| Formula | Space group | measured | Method | Result |
|---|---|---|---|---|
| NaLa2FeO6 | R-3 | - | r2SCAN+U | largest site-resolved magnetic moment 2.68 μB; volume magnetization μ_0M 0.00 T; energetic preference for ferromagnetism over the lowest-lying alternative ordering -4 meV per magnetic atom |
| CsMnCl3 (cesium manganese chloride) | R-3m, No. 166 | volume 27.94 Å³/atom (diffraction) | DFT-r2SCAN | V/N 28 Å^3/atom |
| HgK4Li2S4 | I4/mmm, No. 139 | - | r2SCAN+rVV10 | V/N 27 Å^3/atom |
| K2NiF4 | I4/mmm | - | r2SCAN+U | mass per unit volume 3.37 g/cm3; decomposition energy (negative if stable) -8 meV per atom |
| AsIn2LiSe2 | I-4m2, No. 119 | - | r2SCAN+rVV10 | calculated energy gap 1.1 eV |
| BaEuF6Li2 | Fm-3m, No. 225 | - | DFT-r2SCAN | magnetization M 0.7 μ_B/atom |
| Co2Fe2Mn | Cmcm, No. 63 | - | DFT-PBE | V/N 11 Å^3/atom |
| Rb2NaVI6 | C2/m | - | r2SCAN+rVV10 | mass per unit volume 4.24 g/cm3; decomposition energy (negative if stable) 17 meV per atom; E_coh per atom 2.89 eV/atom |